Task: estimate the r2SCAN+SOC result for LaMnGe (Pmmn) (spins parallel).
Answer: density of states within about 0.4 eV of the Fermi level 0.843 states/eV per atom, largest spin moment on one atom 3.478 μB and largest orbital moment on one atom, in size 0.007 μB
In experiments on LaMnGe (P4/nmm), the ordered moment is 2.41 μB (for Mn, 280 K, neutron powder diffraction).

Q: What does optB86b-vdW give for ordered PtSe0.25S1.25Te0.5 (#1)?
A: The density of states within about 0.4 eV of the Fermi level is 0.252 states/eV per atom.